Computed values

compound & space group & system & lab value & theory & result \\
\hline
RbCuWO4 & I-4 & -3% biaxial strain in the (001) plane & - & r2SCAN & total energy per atom referenced to zero strain 7.430 meV atom⁻¹; average in-plane stress (σ$_{xx}$ + σ$_{yy}$)/2 (tensile > 0) -2.056 GPa \\
GaCl2 & Cm & - & GaCl2 (Pnna): volume 27.92 Å³/atom (diffraction) & r2SCAN+rVV10 & average volume per atom 27 Å³ per atom \\